First-principles data

chalcopyrite ZnSiAs<sub>2</sub> (I-42d); PET-OMAD-S (machine-learned potential); volume 21.4 Å³ per atom
ZrSnS<sub>3</sub>Se (P3m1), -1.5% [1-100] uniaxial strain; vdW-DF (remark: doubtful); mean electron mass 0.45 electron masses
InPS<sub>4</sub> (I-4), +2% [100] uniaxial strain; GLLB-SC; mean electron mass 0.49 electron masses
Ag<sub>2</sub>CuSn (P3m1), at p = 7.5 GPa; r2SCAN (remark: doubtful); mean Fermi velocity 9.722 10⁵ m/s
CaBe<sub>2</sub>As<sub>2</sub> (P-3m1); PET-OMAD-S+D3(BJ) (machine-learned potential); volume 16.6 Å³ per atom
ordered HfGe<sub>0.5</sub>Si<sub>0.5</sub>O<sub>4</sub> (I-4); MACE-MPA-0 (machine-learned potential); bulk modulus 223 GPa
Mn3PtO (P-4m2), +1.6% uniaxial strain along [110], other dimensions held; r2SCAN; density of states within about 0.4 eV of the Fermi level 0.387 states/eV per atom; largest spin moment on one atom 4.112 μB; energy relative to the unstrained cell 2.181 meV/atom; uniaxial stress, positive in tension 3.247 GPa
ordered AlAs<sub>0.5</sub>Sb<sub>0.5</sub> (Cm), 61% unlike-species pairs, Cm ordering; r2SCAN; mean electron mass 0.15 electron masses
W<sub>2</sub>Cr (P-3m1); MACE-MPA-0 (machine-learned potential) (remark: without LO-TO splitting); top optical phonon 178 cm⁻¹
Hf<sub>4</sub>ZrCN<sub>4</sub> (R3m); PET-OMat-S (machine-learned potential); elastic constant C44 164.6 GPa; Poisson's ratio (Hill average) 0.249; longitudinal speed of sound in a polycrystal 5.976 km/s; transverse speed of sound in a polycrystal 3.456 km/s; elastic Debye temperature 499.6 K
TaVCSi (R3m), (0001) biaxial strain, ε<sub>∥</sub> = +2.25%, ε<sub>⊥</sub> = 0; MACE-MPA-0 (machine-learned potential); energy relative to the unstrained cell 16.10 meV/atom; mean in-plane stress, positive in tension 8.524 GPa
Li2SbOF5 (P31); PBE; lattice constant a 5.093 Å; lattice constant c 13.86 Å; density 3.947 g/cm³; mean distance to the nearest neighbour 1.935 Å; shortest distance from O to its first shell of neighbours 1.853 Å; longest distance from O to its first shell of neighbours 1.907 Å
InC (Fm-3m); r2SCAN; density of states within about 0.2 eV of the Fermi level 0.512 states/eV per atom; mean Fermi velocity 7.939 10⁵ m/s
half-Heusler YPtBi; PBEsol; longitudinal speed of sound in a polycrystal 3.788 km/s; transverse speed of sound in a polycrystal 2.027 km/s; elastic Debye temperature 232.0 K [expt.: Debye temperature 222 K (single crystal, calorimetric, relaxation calorimetry)]
ordered NiGe<sub>0.5</sub>Si<sub>0.5</sub> (Pmm2); PET-OMat-S (machine-learned potential); bulk modulus 151 GPa
Bi<sub>2</sub>TaSbO<sub>8</sub> (Cm), (010) in-plane biaxial strain of -0.75%; PBEsol; longest distance from O to its first shell of neighbours 2.414 Å; strain normal to the (010) plane 0.202 %
HfZrVN3 (P3m1); PBE+D3(BJ) (remark: doubtful); energy of formation -1.54 eV per atom
ordered Sr<sub>0.5</sub>Ca<sub>0.5</sub>F<sub>2</sub> (Imma); PET-MAD-S 1.6 (machine-learned potential); volume 14.9 Å³ per atom
demicheleite-(Br) (BiSBr), -2.4% [001] uniaxial strain; PBE+D3(BJ); calculated smallest direct gap 1.974 eV [expt.: BiSBr (Pnma): smallest direct gap 2.03 eV (film, photothermal deflection spectroscopy)]
LaNi<sub>4</sub>Cu (P-6m2); PBEsol; density of states within about 0.2 eV of the Fermi level 0.951 states/eV per atom; spin polarisation near the Fermi level -28.52 %; largest spin moment on one atom 0.155 μB
ZrI<sub>4</sub> (C2/c), (001) in-plane biaxial strain of -2.25%; PBE+D3(BJ); longest distance from Zr to its first shell of neighbours 3.012 Å; strain normal to the (001) plane 1.000 %
ordered ZrSe<sub>1.5</sub>S<sub>0.5</sub> (Cm), (100) in-plane biaxial strain of +1%; r2SCAN; calculated smallest direct gap 0.532 eV
zinc-blende CdSe; LDA; volume 26.9 Å³ per atom [expt.: CdSe (P63mc): volume 28.05 Å³/atom (diffraction)]
Bi<sub>2</sub>Se (P-3m1), +3.6% [11-20] uniaxial strain; PBE+D3(BJ); mean transverse strain -1.294 %
InGaN2 (P3m1), at 2 GPa; GFN1-xTB (tight binding); volume 14.7 Å³ per atom
Fe2MnPt3Ni2 (Pmmm); PBE (remark: not the ground state); net moment 1.44 μB per atom
K4CdAs2 (R-3m), on the lattice of K4ZnAs2; PBEsol; elastic constant C33 42.53 GPa; elastic constant C44 3.99 GPa; Poisson's ratio (Hill average) 0.332; longitudinal speed of sound in a polycrystal 3.262 km/s; transverse speed of sound in a polycrystal 1.635 km/s; elastic Debye temperature 165.9 K
ScAlO3 (I4/mcm); PBEsol (remark: doubtful); hole mass (harmonic mean over directions) 1.098 m_e
MgIn<sub>2</sub>As<sub>2</sub> (R-3m); PET-MAD-S 1.6 (machine-learned potential); lowest optical phonon at the zone centre (negative if imaginary) 57.42 cm⁻¹
ordered In<sub>0.5</sub>GaAl<sub>0.5</sub>O<sub>3</sub> (R3), +1.5% [0001] uniaxial strain; PBE; calculated smallest direct gap 2.730 eV
In (C2/m); PBEsol; volume 25.8 Å³ per atom [expt.: In (I4/mmm): volume 26.14 Å³/atom (diffraction)]
ScTaP<sub>2</sub> (P-6m2), 5% unlike-species pairs, P-6m2 ordering; PET-MAD-S 1.6 (machine-learned potential); volume 17.5 Å³ per atom